DFT results

crystal	space group	case	theory	remark	result	experimental value
CrFeO3	No. 148	neutral Fe antisite on the Cr site (Fe(Cr)), 40-atom cell	DFT-r2SCAN	-	net spin moment of the cell 14 μB; largest spin moment on one atom 3.779 μB	-
CdAl2S4	I41/amd	Zn substituting for Cd, 1 in 4	PBE0@PBE	-	calculated widest gap near the Fermi level 4.171 eV; calculated gap between filled and empty levels 4.171 eV	CdAl2S4 (I-4): optical gap = 3.94 eV (assuming a direct transition, at 85 K, from optical transmittance and reflectance, on a single crystal)
CuPt-ordered Ga2PAs	-	-	GFN1-xTB (tight binding)	-	volume 23.2 Å³ per atom	-
TaNbAl6(010) surface	No. 12	3.8 Å film	MACE-MPA-0 (machine-learned potential)	-	surface energy 1.99 J/m²	-
CdGeFe4O8	No. 216	-	DFT (LDA)	-	volume 10.8 Å³ per atom	-
AlB3As4	No. 215	-	DFT-PBEsol	-	formation energy 0.08 eV per atom	-
PdCu4Al4Sn	Cm	neutral Sn interstitial, 30-atom cell	DFT-PBEsol	-	largest shift of a host atom 2.304 Å	-
AlN	F-43m	(110) surface, 18.6 Å film	DFT-PBE	-	electron affinity 2.90 eV	AlN (P63mc): electron affinity = 1.9 eV
Y2Al3SnSi	No. 8	Sn-site As (As(Sn)), 1 in 4	DFT-PBE	-	density of states within about 0.4 eV of the Fermi level 0.282 states/eV per atom	-
WSeTe	No. 187	W-site Ta (Ta(W)) (next to 6 Te), 12.5% Ta	rev-vdW-DF2	-	lattice constant a 3.427 Å; lattice constant c 13.67 Å; mean distance from the doped site to its 6 nearest neighbours 2.777 Å; change in volume per atom 1.096 %	-
Sb2SeTe2	Cm	(010) surface, 8.4 Å film	RPBE+D3	-	electron affinity 3.65 eV	-
TiSiC2	No. 156	C-site P (P(C)) (site 2 of 6), 1 in 24	DFT (LDA)	doubtful: the moment doesn't fit the electron count, so bands are partly filled on this k-mesh	net spin moment of the cell 0.875 μB; largest spin moment on one atom 0.078 μB	-
B3AlP2As2(010) surface	No. 8	8.5 Å film	DFT-PBE	-	electron affinity 4.74 eV	-
Ir2Co(100) surface	No. 71	4.0 Å film	DFT-PBEsol	-	surface energy 3.18 J/m²	-
Hf2TiN3(001) surface	No. 71	9.4 Å film	DFT-PBEsol	-	surface energy 3.11 J/m²	-
AlInN2	No. 160	-	DFT-HSE06	-	calculated widest gap near the Fermi level 1.948 eV; calculated gap between filled and empty levels 1.948 eV	Al0.5In0.5N (alloy, wurtzite, P63mc): optical gap = 2.56 eV (film, sputtered on sapphire, degenerate n-type 10^20-10^21 cm-3, Burstein-Moss shifted)